Simulation summary

compound	space group	case	functional	remark	result	measured
CdHfN2	P3m1	-	DFT-HSE06	-	ρ 9.727 g cm⁻³; mean nearest-neighbor separation 2.178 Å; cell parameter a 3.313 Å; length of lattice vector c 5.726 Å; average distance from the Cd site to its 4 nearest neighbors 2.292 Å	-
Sn4ZnSe5	I4	-	DFT-r2SCAN	-	ρ 5.823 g cm⁻³; mean nearest-neighbor separation 2.694 Å; cell parameter a 9.334 Å; length of lattice vector c 6.122 Å; average distance from the Zn site to its 5 nearest neighbors 2.641 Å	-
CS2	Pbcn	-	r2SCAN+D3(BJ)	-	volume 26.4 Å^3/atom	-
VSn2O6	P4_2/mnm	-	DFT-HSE06	not the ground state	magnetic moment 0.11 μB/atom	-
Cs2InCl5	P4/mmm	-1% [100] uniaxial strain	DFT-r2SCAN	-	volume 35.8 Å^3/atom	-
Ca2MnO3	Immm	+3.6% uniaxial deformation along [010], cell otherwise fixed	rigid-ion Morse (force field)	-	E(ε) − E(0) 11.31 meV/atom; uniaxial stress σ (positive in tension) 7.226 GPa	-
ZrWSe2Te2	P-3m1	-	DFT-HSE06	-	calculated VBM–CBM gap 0.00 eV	-
CaPb3	Pm-3m	-	mBEEF	-	volume 29.6 Å^3/atom	volume 29.25 Å³/atom (diffraction)
Rb3K2LiAs2	R-3m	-	DFT-PBEsol	-	ΔEf -0.36 eV atom⁻¹	-
LaIr2In2	I4/mmm	-	DFT-HSE06	-	compression modulus 111 GPa	-
ZnNi5	R32	-	MS-B86bl	doubtful: it includes the strain energy of another functional's geometry	energy per atom referenced to the Cmmm structure 43.20 meV/atom	-
MgZnV2O6	Amm2	ferromagnetic alignment	DFT-HSE06	-	highest spin moment of any atom 1.030 Bohr magnetons	-
Au7Ni3	C2/m	-	DFT (LDA)	doubtful: it includes the strain energy of another functional's geometry	ΔEf 0.13 eV atom⁻¹	-
Mg3Ga2O6	R3m	-	DFT-HSE06	-	me* 0.31 m0	-
Cd5Be3S7Te	Cm	-	MACE-MPA-0 (machine-learned potential)	-	compression modulus 53 GPa	-
Ca3SeTe2	P-3m1	-	DFT (LDA)	-	ΔEf -1.86 eV atom⁻¹	-
CdZrN2	I4_1/amd	-	HLE17	-	calculated VBM–CBM gap 1.05 eV	-
HfTiLiCuSn4	Pmm2	-	DFT-PBEsol	-	density of states N(E) averaged over approximately EF ± 0.2 eV 0.546 states/eV per atom	-
Ba2WO5	Pnma	shear strain of +2.25% between the [001] and [100] directions	DFT-PBEsol	-	calculated VBM–CBM gap 2.78 eV	unstrained Ba2WO5 (Pnma): band gap 3.9 eV (powder, UV-vis diffuse reflectance)
AlBNP	C2/m	external pressure of 10 GPa	DFT (LDA)	-	calculated VBM–CBM gap 1.05 eV	-
HfZr2S6	P-31m	at the lattice parameters of HfTi2S6	MACE-MPA-0+D3(BJ) (machine-learned potential)	-	VRH shear modulus G 20.56 GPa; isotropic Young's modulus in the Voigt–Reuss–Hill (VRH) scheme 56.12 GPa; elastic modulus C11 194.9 GPa; elastic modulus C12 61.19 GPa; elastic modulus C13 23.95 GPa; elastic modulus C33 83.43 GPa	-
SrPtIn6	P4/mmm	-	DFT-r2SCAN	-	ΔEf -0.47 eV atom⁻¹	-
Mn5Fe	Amm2	-	r2SCAN+rVV10	-	volume 10.2 Å^3/atom	-
MgB2GeO6	R-3	at 2 GPa	DFT-PBEsol	-	onset of the high-absorption region (α ≥ 10/μm) 5.668 eV; reflectance at 589 nm 9.399 %; index of refraction n for 589 nm light 1.884; imaginary part of the refractive index at 589 nm 0.000; index of refraction n for 193 nm light 2.293; imaginary part of the refractive index at 193 nm 0.371	-
SiF4	Fdd2	-	vdW-DF2	-	volume 15.3 Å^3/atom	SiF4 (I-43m): volume 15.83 Å³/atom (diffraction)
Ag	Im-3m	+1.2% uniaxial strain along [001]	DFT (LDA)	-	density of states N(E) averaged over approximately EF ± 0.2 eV 0.285 states/eV per atom; average vF 13.65 10⁵ m/s; E(ε) − E(0) -1.076 meV/atom; uniaxial stress σ (positive in tension) -1.330 GPa	-
Al2SSe2	I4_1md	-1.2% [110] uniaxial strain	MGGAC	-	me* 0.43 m0	-
Al3NiPt	P3m1	-	MS0	-	volume 14.7 Å^3/atom	-
Nb8Cr	I4/mmm	-	mBEEF	-	density of states N(E) averaged over approximately EF ± 0.2 eV 1.357 states/eV per atom	-
ScNi7O12	Im-3	-	N12	-	magnetic moment 0.00 μB/atom	-
Y4Co4Ga	C2/m	-	DFT-r2SCAN	-	volume 18.9 Å^3/atom	-
CsHgInCl6	P312	-	SCAN	-	ΔEf -1.37 eV atom⁻¹	-